DFT results

- Al1 Co1 Mg2 (P63/mmc), at the lattice parameters of Mg2PtAl: r2SCAN incompressibility 58 GPa
- 3R-niobium disulfide (R3m), ε_[11-20] = +3%, uniaxial: r²SCAN+D3(BJ) Fermi velocity averaged over the Fermi surface 2.197 10⁵ m/s, E(ε) − E(0) 7.896 meV per atom, σ (uniaxial, tension positive) 4.274 GPa
- Ge3 Zr5 (P63/mcm), under 6 GPa: PBEsol density of states within about 0.4 eV of the Fermi energy 0.508 states/eV per atom
- Ba1 Ge1 Ir1 O6 (P312): optB88-vdW magnetic moment 0.16 Bohr magnetons per atom
- Ge1 Mn3 (Pm-3n): rev-vdW-DF2 density of states within about 0.2 eV of the Fermi energy 1.569 states/eV per atom, DOS spin polarization near E_F 43.10 %, maximum spin magnetic moment on a single atom 0.704 μB; vs lab value: Ge1 Mn3 (D0_19, P63/mmc): ordered moment = 2.4 μB (for Mn, 77 K, composition Mn3.4Ge)
- Cd1 Hg1 Se1 Te1 (Pmm2), Pmm2 chemical order, 67% hetero-pairs: r2SCAN configurational energy (P-4m2 ordering taken as zero) 2.903 meV per atom
- Cd2Hg4S5Se (P3m1): TASK theoretical VBM–CBM gap 0.80 eV
- Ti2Cr2C3 (R3m): r2SCAN density of states within about 0.2 eV of the Fermi energy 0.627 states/eV per atom, DOS spin polarization near E_F 30.24 %, maximum spin magnetic moment on a single atom 1.722 μB
- Ga2 N3 P3 Sb4 (P3m1), at the lattice parameters of Ga2Al4N3P3: GAM density of states within about 0.4 eV of the Fermi energy 0.286 states/eV per atom
- Fe1 Hf3 (Cmcm), (001)-plane biaxial strain: +1%: r2SCAN longest Hf bond length in the first coordination shell 2.614 angstrom, (001) out-of-plane strain -1.097 %
- InGaAs2 (P3m1), on the lattice of InGaP2: r2SCAN mean distance to the closest neighbouring atom 2.417 angstrom, ⟨d⟩ from the As site to its 4 NNs 2.463 angstrom
- AgAlGeO4 (I-4), -1.2% biaxial strain in the (001) plane: r2SCAN cell length a 5.026 angstrom, unit-cell edge length c 23.64 angstrom, ρ 4.528 g/cm³, mean distance to the closest neighbouring atom 1.810 angstrom, shortest Al nearest-neighbour distance 1.732 angstrom, longest Al bond length in the first coordination shell 1.786 angstrom
- Ag1 Cu1 O4 Sc2 (C2/m), under 1.5 GPa: r2SCAN atomic volume 13.2 A^3/atom
- O1 Sn3 Zr1 (Pm-3m): r2SCAN ρ 7.545 g/cm³, mean distance to the closest neighbouring atom 2.530 angstrom, cell length a 4.672 angstrom, ⟨d⟩ from the Sn site to its 2 NNs 2.336 angstrom
- Mg1 Pb1 S2 Se2 Zn2 (Cm): HSE06 (remark: without LO-TO splitting) ω_max(Γ) 318 1/cm
- Fe4PdPtB4 (P4/m), no spin: WC theoretical VBM–CBM gap 0.00 eV
- Co1 Ni9 Pt2 (P-3m1), (0001)-plane biaxial strain: +0.5%: PBEsol cell length a 5.063 angstrom, unit-cell edge length c 6.138 angstrom, ρ 11.91 g/cm³, mean distance to the closest neighbouring atom 2.479 angstrom, shortest Co nearest-neighbour distance 2.464 angstrom, longest Co bond length in the first coordination shell 2.532 angstrom
- cadmium hexafluorozirconate (Cmme): HLE16 (remark: doubtful) effective mass of electrons 1.66 m_0
- As4 Y3 Zr1 (Cmmm): r2SCAN formation enthalpy -1.70 eV/atom
- C5H7N11O6 (P-1): SCAN+rVV10 atomic volume 9.4 A^3/atom; vs lab value: volume = 9.97 Å³/atom (150 K, diffraction)
- Ni2 Si3 Sn1 Sr2 (Cm), ε_[100] = +1.5%, uniaxial: optB86b-vdW density of states within about 0.4 eV of the Fermi energy 0.467 states/eV per atom
- Al1 Ge1 O5 Y1 (Pbam), (010)-plane biaxial strain: +1.5%: r2SCAN effective mass of electrons 0.47 m_0
- Al1 Cu1 Ti4 (P4/mmm): PBEsol formation enthalpy -0.19 eV/atom
- Al1 Nd1 Si2 (P-3m1): HSE06 density of states within about 0.2 eV of the Fermi energy 0.281 states/eV per atom, DOS spin polarization near E_F 2.62 %, maximum spin magnetic moment on a single atom 3.045 μB
- O6 Sn1 Ta2 (C2/c): HSE06 theoretical VBM–CBM gap 2.99 eV
- PtAu4Cu3 (Pmmm), on the lattice of NiAu4Cu3: r2SCAN density of states within about 0.2 eV of the Fermi energy 0.331 states/eV per atom, modulus of rigidity (Hill average) 29.95 GPa, Hill-averaged Young's modulus 85.90 GPa, ν_VRH 0.434, longitudinal acoustic velocity (polycrystalline average) 3.899 km/s, S-wave velocity of the polycrystalline material 1.329 km/s
- Ag2 Ba1 Mg1 O8 V2 (P-3), +1.6% axial strain along [0001] at fixed cross-section: HSE06 theoretical VBM–CBM gap 4.33 eV
- C1 Cu1 N1 O1 (Cmcm), under 8 GPa: LDA effective mass of electrons 0.52 m_0
- Ba2 Cd4 In1 Si3 (P-4m2): HISS atomic volume 25.1 A^3/atom
- Li2 Mg1 S6 Y3 (C2/m): rMS-RPBEl density of states within about 0.4 eV of the Fermi energy 0.228 states/eV per atom
- Fe2 Nb1 Ni8 (C2/m): HSE06 magnetic moment 1.02 Bohr magnetons per atom
- B1 In1 P2 (P3m1): SOGGA11 atomic volume 17.9 A^3/atom